LiNbO3-type LiTaO3: calculated and measured properties

Electronic dielectric constant: calculated: r2SCAN 4.628; PBE 5.075; PBE0 4.29; LDA 5.116; r²SCAN shifted to the HSE06 gap 4.32; PBEsol 5.188; EV93 4.808; r²SCAN+D3(BJ)-ATM 4.637; r²SCAN, on the structure from HSE06 4.62; HSE06, on the structure from r²SCAN 4.33; r²SCANh 4.4; HSE06 4.32; r²SCAN, on the structure from r²SCAN 4.62; r²SCAN+D3(BJ) 4.628 | expt.: 4.75 (single crystal, at 500 nm, along c, square of index near 500 nm, not long-wavelength limit); 4.53 (single crystal, along c, 300 K, infrared reflectivity fit)
Formation energy: calculated: LDA -3.151 eV/atom; OFR2 -2.779 eV/atom; r²SCAN+D4 -2.99 eV/atom; r2SCAN -2.946 eV/atom; MACE-MPA-0 (machine-learned potential) -2.878 eV/atom; PBE -2.713 eV/atom; r²SCAN+U -3.035 eV/atom; B3LYP -2.998 eV/atom; HSE06 -2.802 eV/atom; LAK -3.063 eV/atom; BEEF-vdW -2.732 eV/atom; PBE0 -2.821 eV/atom; PBE+D3 -2.756 eV/atom; PBEsol -2.778 eV/atom | expt.: -1419.2 kJ/mol, or -2.9418 eV/atom (formation enthalpy, hexagonal, 298 K); -1416 kJ/mol, or -2.935 eV/atom (formation enthalpy, rhombohedral, powder, 298 K, oxide melt solution calorimetry with thermochemical cycle)
Lattice constant c: calculated: PBEsol 13.78 Å; vdW-DF3-opt2 13.83 Å; B3LYP 13.91 Å; PBE 13.92 Å; HSE06 13.78 Å; LDA 13.66 Å; PBE0 13.79 Å; rev-vdW-DF2 13.85 Å; r2SCAN 13.8 Å; vdW-DF2 14.12 Å; PBE+D3 13.83 Å; optB86b-vdW 13.84 Å; rVV10 13.96 Å; r²SCANh 13.77 Å | expt.: 13.784 Å (rhombohedral R3c); 13.781 Å (single crystal, 298 K, congruent composition); 13.77 Å (hexagonal, single crystal)